Calculated properties

According to r2SCAN, Ge₃Pb₄C₅ (space group No. 156) has a formation energy per atom of 0.97 eV atom⁻¹.
According to r2SCAN+rVV10, CoCu₁₁ (space group No. 12) has a total magnetic moment per atom of 0.16 μB per atom.
As measured, SrNbNO2 (alloy, I4/mcm) has a band gap of 1.9 eV (optical absorption edge). At the HSE06 level, SrNbNO₂ (space group No. 123) shows a computed lowest direct bandgap of 1.026 eV and a relative total energy (Ima2 phase taken as zero) of 85.55 meV atom⁻¹.
At the PBEsol level, Cu₂Al₂GeO₆ (space group No. 12) shows an average distance from the Cu site to its 4 nearest neighbors of 2.337 angstrom.
According to r2SCAN, Nb₃Ta₂W₃ (space group No. 71) has a N(E) within ~0.2 eV of EF of 0.814 states/eV per atom, a Hill shear modulus of 65.84 GPa, a VRH Young's modulus of 180.1 GPa, a ν_VRH of 0.368, a longitudinal sound speed in the polycrystalline material of 4.665 km/s and a speed of sound (shear waves, polycrystal) of 2.134 km/s.
At the HSE06+BSE level, Ag₃SnF₇ (space group No. 160) shows an Eb^exc of the direct-exciton ground state of 0.922 eV.
According to rev-vdW-DF2, ScGe₂SbTe₅ (space group No. 156) ((0001) biaxial strain, ε = -2%) has an energy relative to the unstrained structure of 6.335 meV atom⁻¹ and an avg. in-plane stress (+ = tension) of -1.755 GPa.
According to PBEsol, Cr2TiNbN4 (space group Cm) (remark: doubtful: the cell's symmetry or starting geometry may have kept it from a lower structure) has a mean nearest-neighbour (NN) spacing of 2.050 angstrom.
In the lab, GaInO3 (β-Ga2O3 type, C2/m) shows a band gap of 3.3 eV (approximate). According to HSE06, GaInO3 (space group R3m) has a computed bandgap energy of 1.88 eV.
According to PBEsol, YNiLi (space group No. 51) has a frequency of the lowest Γ-point optical mode (negative values denote imaginary frequencies) of -53.72 cm^-1.
At the r2SCAN level, Cs₃ErV₂O₈ (space group No. 164) shows a formation energy per atom of -2.79 eV atom⁻¹.
At the MACE-MPA-0 (machine-learned potential) level, TiAu₂Ag₆ (space group No. 12) shows a bulk modulus K of 91 GPa.
At the PBEsol level, Ba2P2O7 (space group C2/m) (remark: without LO-TO splitting) shows a highest-frequency Γ mode without LO–TO splitting of 1051 cm^-1.
According to GW (G0W0 from r2SCAN), Ba3ZrTi2O9 (space group Amm2) (at 6 GPa) has a computed lowest direct bandgap of 3.730 eV.
According to r2SCAN, Ca2MgAg4Al3 (space group P-4m2) (on the lattice of Ca2MgAg4Ga3) has a mean nearest-neighbour (NN) spacing of 2.743 angstrom and a d_avg (Al site to first-shell neighbours) of 2.622 angstrom.
At the PBEsol+SOC level, PuMn₂ (space group No. 194) (remark: doubtful: the run may have ended in a false, metastable or unconverged electronic or spin state) shows a total magnetic moment per atom of 0.19 μB per atom.